Simulation summary

BaZnSb2 in I4/mmm, tetragonal by HSE06 hybrid DFT → computed band gap 0.00 eV
ditantalum silicide (Ta2Si) in I4/mcm, tetragonal, +0.8% uniaxial strain parallel to [110] by DFT (PBEsol) → volume 15.9 Å³/atom
MnRhCoGe in F-43m, cubic, -1% uniaxial strain parallel to [111] by r2SCAN meta-GGA → magnetic moment 1.26 μB/atom [experimental value: MnRhCoGe (LiMgPdSn-type (Y-type) cubic Heusler, F-43m): saturation moment per atom = 1.225 μB (5 K, vibrating sample magnetometry up to 50 kOe)]
TaNb2Si6 in I212121, orthorhombic, I212121 ordering, 33% unlike pairs by DFT (PBEsol) → density of states within about 0.4 eV of the Fermi level 0.322 states/eV per atom, energy relative to the C222 order 0.084 meV/atom
LaMnGe in Pmmn, orthorhombic, magnetic ordering: 90° spiral by AM05 → computed band gap 0.00 eV
Cs2CuAuCl2Br4 in I4/mmm, tetragonal, -2% uniaxial strain parallel to [100] by MACE-MPA-0 (machine-learned potential) → volume 34.5 Å³/atom
Au3Cu in Pmmn by DFT (PBEsol) → formation energy -0.01 eV/atom [experimental value: Au3Cu (phase not stated): formation enthalpy = -16.1 kJ/mol (298 K)]
MgMn3Se2Te2 in P3m1, trigonal, same cell size and shape as MgZn3Se2Te2 by r2SCAN meta-GGA → magnetic moment 1.88 μB/atom
cotunnite (lead chloride) in Pnma, orthorhombic by r2SCAN meta-GGA → static dielectric constant 33.7 [experimental value: static permittivity = 33.5 (293 K, at 500 kHz)]
CuAlBr4 in I-4 by DFT (PBEsol) → formation energy -0.97 eV/atom
FePdNi in Imm2, orthorhombic by PET-OMat-S (machine-learned potential) → elastic Debye temperature 435.6 K
HfPd in Pmma, orthorhombic, same cell size and shape as TiPd by SCAN → computed band gap 0.00 eV
C6H2F4O2 in P21/c, monoclinic, pressure: 1.5 GPa by r2SCAN+D3(BJ) → electron effective mass 0.60 m_e
Ba2ScNbO6 in Amm2 by mBJ → electron effective mass 1.35 m_e
Hf5Se9Te in P3m1 by HSE06+D3(BJ) → density of states within about 0.4 eV of the Fermi level 0.116 states/eV per atom
Mn7Pt in P4/mmm, tetragonal by DFT (PBEsol) (remark: not the ground state; doubtful) → density of states within about 0.2 eV of the Fermi level 1.379 states/eV per atom, spin polarisation near the Fermi level 7.58 %, largest spin moment on one atom 0.939 μB
HfPd2O6 in P-31m, trigonal by MS2 → hole mass (harmonic mean over directions) 1.405 m_e
Sc2GeCl2 in R-3m, rhombohedral, same cell size and shape as Y2GeCl2 by HSE06+D3(BJ) → computed smallest direct gap 1.659 eV
ZrSnTe4 in Cmc21 by r2SCAN+rVV10 → volume 32.1 Å³/atom
In2Si2O7 in C2/m, at 10 GPa by r2SCAN meta-GGA → median energy of the optical transitions 12.11 eV
Sc4Bi3S in Cmmm, orthorhombic by r2SCAN+D3(BJ) → formation energy -1.13 eV/atom
magnetite (Fe3O4) in Fd-3m, +1% uniaxial strain along [110] by DFT (PBEsol) → magnetic moment 0.57 μB/atom [experimental value: unstrained Fe3O4 (Fd-3m): saturation moment per atom = 0.6 μB (0 K)]
Zr3NbAl2C2 in P3m1, trigonal, (0001)-plane biaxial strain: +2% by r2SCAN meta-GGA → strain normal to the (0001) plane -1.366 %
Ni8B3C in P422, tetragonal, (110)-plane biaxial strain: -1.2% by SevenNet-l3i5 (machine-learned potential) → energy relative to the unstrained cell 3.122 meV/atom, mean in-plane stress, positive in tension -4.887 GPa
BaCr2O5 in Pmmn, +3% uniaxial strain along [001] by PBEsol+DMFT → largest lasting moment of a d shell in the paramagnet 1.920 μB, largest instantaneous moment of a d shell 2.287 μB
silver (Ag) in Im-3m, cubic, pressure: 10 GPa by rSCAN → volume 16.1 Å³/atom [experimental value: Ag (Fm-3m) at ambient pressure: volume = 17.05 Å³/atom (293 K, diffraction)]
Co4Ni3Cu in P2/m by DFT (PBEsol) → computed band gap 0.00 eV
CsUCuSe3 in Cmcm, orthorhombic by DFT (PBEsol) → computed band gap 0.00 eV
Ba3CaSn2O8 in P-3m1 by HLE17 → electron effective mass 0.53 m_e
Pb4MnSe2Te3 in I4mm, +2.4% biaxial strain in the (001) plane by HSE06 hybrid DFT (remark: not the ground state) → lattice constant a 4.558 Å, lattice constant c 31.17 Å, density 7.304 g/cm³, mean distance to the nearest neighbour 2.954 Å, shortest distance from Mn to its first shell of neighbours 2.628 Å, longest distance from Mn to its first shell of neighbours 3.230 Å
Ni8CuAu3 in P-6m2, at 1.5 GPa by DFT (PBEsol) (remark: doubtful) → magnetic moment 0.26 μB/atom
Pu3Si2 in P4/mbm, tetragonal by DFT-LDA → magnetic moment 3.15 μB/atom